When Cr2Ga2SeS5 [Cm] is calculated with vdW-DF2, the net spin moment is 0.60 Bohr magnetons per atom.
We ran vdW-DF-cx on monoclinic Mo$_{2}$V$_{2}$S$_{4}$TeSe$_{3}$ [Pm] and found that its net spin moment is 0.13 Bohr magnetons per atom.
We ran r²SCAN on the monoclinic Ga$_{3}$Co$_{6}$Fe (010) surface [P2$_{1}$/m] (6.0-Å-thick slab) and found that its net spin moment is 1.22 Bohr magnetons per atom.
We ran HSE on the (11-20) surface of CoPd [P-6m2] (4.0 Å film) and found that its net spin moment is 1.23 Bohr magnetons per atom.
When rhombohedral RuCu$_{2}$Br$_{6}$ [R-3] is calculated with rev-vdW-DF2, the net spin moment is 0.22 Bohr magnetons per atom.
We ran HSE on monoclinic OsNaF$_{6}$ [C2] and found that its net spin moment is 0.38 Bohr magnetons per atom.
We ran WC on orthorhombic CrCuO$_{4}$ [Cmcm] and found that its net spin moment is 0.16 Bohr magnetons per atom.
When monoclinic IrTi$_{2}$O$_{5}$ [C2/m] is calculated with GGA-PBEsol, the net spin moment is 0.03 Bohr magnetons per atom.
When Mn2Au10AlIn [I4/mmm] is calculated with GGA-PBEsol, the net spin moment is 0.61 Bohr magnetons per atom.
We ran mBEEF on monoclinic PtRhFe$_{4}$ [P2/m] and found that its net spin moment is 2.23 Bohr magnetons per atom.
When a (010) film of PtNi2 (about 11 Å thick) is calculated with HISS (remark: doubtful: the cells may be in different spin or electronic states, so their differences needn't come from the stated change), the net spin moment is 0.82 Bohr magnetons per atom.
As measured, CeSb (Fm-3m) has a saturation moment per atom of 1 μB (field-aligned paramagnetic phase above the 1/3 plateau, single crystal, SQUID magnetometry). When rock-salt CeSb is calculated with PBEsol+SOC, the net spin moment is 0.35 Bohr magnetons per atom.
We ran PBEsol+U+SOC on monoclinic Pt$_{2}$MnSe$_{6}$ [C2/m] and found that its net spin moment is 0.35 Bohr magnetons per atom.
We ran GGA-PBEsol on α-HoSF and found that its net spin moment is 1.33 Bohr magnetons per atom.
We ran r²SCAN on a (110) film of VFeGa (about 10 Å thick, with Zn for the outermost Ga) (remark: doubtful) and found that its net spin moment is 0.06 Bohr magnetons per atom.
When the monoclinic Zr$_{2}$MnIn$_{2}$Se$_{6}$ (010) surface [C2/m] (11.3-Å-thick slab) is calculated with HSE, the net spin moment is 0.45 Bohr magnetons per atom.